Calculated properties

compound & symmetry & system & functional & result & experiment \\
\hline
IrTe2 & C2/m & (100) surface, 10.0 Å film & DFT-r2SCAN & work function Φ 4.85 eV & IrTe2 (P-3m1): work function = 5.3 eV (single crystal, (001) face, 298 K, photoemission secondary-electron edge) \\
monoclinic PtPd$_3$Ge$_2$Si$_2$ & Pm, no. 6 & - & MACE-MPA-0 (machine-learned potential) & V/N 15.7 Å³ per atom & - \\